{"formula": "tetragonal Y2IrAuC", "sg": "P4/mmm", "xc": "GGA-PBEsol", "c33 [GPa]": 475.4, "c44 [GPa]": 40.12, "ħω_p (directional average) [eV]": 4.402, "unscreened plasma energy in the basal plane [eV]": 4.301, "Drude ħω_p (c-axis component) [eV]": 4.597, "product of resistivity and electron mean free path, averaged over directions [10⁻¹⁶ Ω m²]": 16.98}
{"formula": "orthorhombic InAl2Sb3", "sg": "Imm2", "xc": "GLLB-SC", "theoretical lowest direct bandgap [eV]": 1.732}
{"formula": "tetragonal SnS2", "sg": "I4/mcm", "xc": "PET-OMAD-S (machine-learned potential)", "volume [Å^3/atom]": 21.7}
{"formula": "tetragonal V2MnIr2Ru", "sg": "I4mm", "xc": "HSE", "mean density of states in a window of roughly ±0.4 eV centred on E_F [states/eV per atom]": 0.294, "spin polarization P close to the Fermi level [%]": 81.51, "largest on-site spin moment [μ_B]": 4.261}
{"formula": "orthorhombic Cu2InGaO4", "sg": "Pmma", "xc": "HSE", "theoretical lowest direct bandgap [eV]": 2.016}
{"formula": "monoclinic LaGaOSeS", "sg": "P2_1/m", "xc": "GGA-PBEsol", "ΔH_f [eV per atom]": -1.89}
{"formula": "rhombohedral InSb3Se4Te2", "sg": "R3m", "case": "cell parameters taken from BiSb3Se4Te2", "xc": "HSE", "theoretical bandgap [eV]": 0.79}
{"formula": "Ti4PdAg", "sg": "Cmmm", "xc": "SevenNet-0 (machine-learned potential)", "remark": "without LO-TO splitting", "highest-frequency Γ mode without LO–TO splitting [cm-1]": 262}
{"formula": "tetragonal NaLiSeO4", "sg": "I-4", "xc": "HSE06+BSE", "binding energy E_bind of the lowest momentum-direct exciton [eV]": 2.945, "first bright exciton energy E_X [eV]": 5.000, "refractive index at λ = 589 nm from the Bethe–Salpeter equation": 1.593}
{"formula": "tetragonal Li2BaSiS4", "sg": "I-42m", "xc": "HSE", "theoretical bandgap [eV]": 3.73}
{"formula": "trigonal Cs2ZrCl6", "sg": "P-3m1", "case": "ε_[1-100] = +0.5%, uniaxial", "expt.": "unstrained Cs2ZrCl6 (Fm-3m): volume 31.50 Å³/atom (diffraction)", "xc": "GGA-PBEsol", "volume [Å^3/atom]": 30.2}
{"formula": "Rb2AsPS4", "sg": "P1", "xc": "GGA-PBEsol", "polycrystalline transverse sound velocity [km/s]": 1.413, "Debye temperature (elastic) [K]": 150.3}
{"formula": "monoclinic Hg3Zn3Se3STe2", "sg": "Cm", "xc": "r²SCAN", "conduction-band effective mass [m_0]": 0.05}
{"formula": "tetragonal HfZr2SnO8", "sg": "P-42m", "xc": "GGA-PBEsol", "remark": "doubtful: two programs disagree under PBEsol", "directionally averaged hole effective mass (harmonic mean) [m_0]": 3.669}
{"formula": "WO2Cl2", "sg": "Pmc21", "case": "-3% biaxial strain in the (100) plane", "xc": "DFT-LDA", "volume [Å^3/atom]": 21.1}
{"formula": "tetragonal Co2PtNi", "sg": "I4/mmm", "case": "(100) in-plane biaxial strain of -3%", "xc": "HSE", "volume [Å^3/atom]": 12.7}
{"formula": "trigonal CsHgInF6", "sg": "P312", "xc": "GGA-PBEsol", "theoretical lowest direct bandgap [eV]": 3.068}
{"formula": "Mo6AlGe", "sg": "Pm-3", "xc": "PET-OMAD-S (machine-learned potential)", "Voigt–Reuss–Hill shear modulus [GPa]": 130.4, "E_Hill [GPa]": 329.2, "maximum zone-centre vibrational frequency of the computational cell [cm-1]": 348.0, "mixing energy relative to Mo3Ge and Mo3Al in the Pm-3n structure [meV per atom]": -11.76, "Voigt-Reuss-Hill Poisson ratio ν_VRH": 0.262, "aggregate compressional wave velocity V_P [km/s]": 6.541}
{"formula": "tetragonal TiAuIn2", "sg": "P4/mmm", "xc": "r²SCAN", "mean density of states in a window of roughly ±0.2 eV centred on E_F [states/eV per atom]": 0.540, "average v_F [10⁵ m/s]": 4.472}
{"formula": "tetragonal YOF", "sg": "P4/nmm", "case": "+1.5% shear strain between [110] and [001]", "expt.": "unstrained YOF (tetragonal, P4/nmm): refractive index 1.728 (at 589 nm, middle principal value)", "xc": "HLE16", "ε_∞ (isotropic average)": 3.009, "long-wavelength index of refraction (isotropic average)": 1.734}
{"formula": "tetragonal AlGe2Sb", "sg": "I-42d", "xc": "HISS", "theoretical bandgap [eV]": 1.08}
{"formula": "CuGa2AsS2", "sg": "I-4m2", "xc": "SCAN+rVV10", "theoretical lowest direct bandgap [eV]": 0.288}
{"formula": "thortveitite-type Y2Si2O7", "xc": "DFT-LDA", "ΔH_f [eV per atom]": -3.62}
{"formula": "hexagonal Li10N3Br", "sg": "P-6m2", "case": "(0001) in-plane biaxial strain of +1%", "xc": "HSE", "theoretical lowest direct bandgap [eV]": 2.820, "ΔE vs. the undeformed cell [meV per atom]": 0.754, "direction-averaged in-plane stress σ_ip (positive for tension) [GPa]": 1.212}